Calculated properties

[PET-MAD-S 1.6 (machine-learned potential)] RbGaF4 (I-4m2): formation energy = -2.93 eV/atom
[LDA] Pt2Pd2GeNi (Pmmm) (remark: doubtful: it includes the strain energy of another functional's geometry): formation energy = -0.03 eV/atom
[LDA] anatase HfO2: formation energy = -3.96 eV/atom; vs lab value: HfO2 (P21/c): formation enthalpy -1145 kJ/mol (298 K, Barin thermochemical tables)
[optB88-vdW] β-PbO, Pbcm input cell: formation energy = -1.26 eV/atom; vs lab value: formation enthalpy -218 kJ/mol (298 K, yellow form)
[PBEsol] Li3SbS3 (R3c): formation energy = -0.96 eV/atom
[rev-vdW-DF2] TaWS2Se2 (P3m1) (remark: doubtful: it includes the strain energy of another functional's geometry): formation energy = -0.87 eV/atom
[PBE+D3(BJ)] TiPb2S6 (P-3m1): formation energy = -0.46 eV/atom
[r2SCAN] Lu3ZrN4 (Pm-3m) (remark: doubtful): formation energy = -2.07 eV/atom
[PBEsol] Y2Sc2AlN5 (R3m): formation energy = -1.74 eV/atom
[LDA] HfZr2S6 (P-3m1) (remark: doubtful: it includes the strain energy of another functional's geometry): formation energy = -1.62 eV/atom
[PET-MAD-S 1.6 (machine-learned potential)] rorisite (CaFCl): formation energy = -3.54 eV/atom
[LDA] cubic LaCuO3, P4/mmm symmetry prior to optimization: formation energy = -2.28 eV/atom
[r2SCAN+rVV10] HfTaCSi (R3m) (remark: doubtful: it includes the strain energy of another functional's geometry): formation energy = -0.59 eV/atom
[PBEsol] ScAgO2 (R3m): formation energy = -2.21 eV/atom
[LDA] AuAg2In3 (Amm2): formation energy = -0.03 eV/atom
[PBEsol] Na2S (P63/mmc): formation energy = -0.97 eV/atom; vs lab value: Na2S (Fm-3m): formation enthalpy -364.8 kJ/mol (298 K)
[rev-vdW-DF2] VPtSSe3 (P3m1): formation energy = -0.55 eV/atom
[SevenNet-l3i5 (machine-learned potential)] ScInAlN3 (Imm2): formation energy = -0.84 eV/atom
[PBEsol] NbMnB (P-62m): formation energy = -0.65 eV/atom
[MACE-MPA-0 (machine-learned potential)] Pb3Hg2Te5 (C2/m): formation energy = -0.25 eV/atom
[PET-MAD-S 1.6 (machine-learned potential)] Sn3CdMgSe5 (Cm): formation energy = -0.65 eV/atom
[SevenNet-0 (machine-learned potential)] ordered Zr2Ga0.5Al0.5C (P-6m2): formation energy = -0.72 eV/atom
[r2SCAN] ordered Ca0.75Sr0.25 (Pm-3m): formation energy = 0.01 eV/atom
[PET-OMat-S (machine-learned potential)] CdI2-type FeBr2 (remark: doubtful: it includes the strain energy of another functional's geometry): formation energy = -0.55 eV/atom; vs lab value: formation enthalpy -249.8 kJ/mol (298 K)
[PBEsol] HfTi2VO8 (Cm): formation energy = -3.07 eV/atom
[r2SCAN] zinc-blende InP (F-43m): formation energy = -0.38 eV/atom; vs lab value: formation enthalpy -88.7 kJ/mol (298 K)
[PBEsol] Ni3Cu3Sn2 (R3m): formation energy = -0.07 eV/atom
[PBE] Hg5SSe3Te (Imm2): formation energy = -0.18 eV/atom
[revPBE] BNbC2 (R3m) (remark: doubtful: it includes the strain energy of another functional's geometry): formation energy = 0.52 eV/atom
[PBEsol] θ-TaN (P-6m2): formation energy = -1.36 eV/atom; vs lab value: TaN (hexagonal): formation enthalpy -251 kJ/mol, or -1.3 eV/atom (298 K)
[LAK] TaVO5 (C2/m) (remark: doubtful: it includes the strain energy of another functional's geometry): formation energy = -2.77 eV/atom
[r2SCAN] KFeZr2O6 (Amm2) (remark: not the ground state; doubtful: it includes the strain energy of another functional's geometry): formation energy = -2.68 eV/atom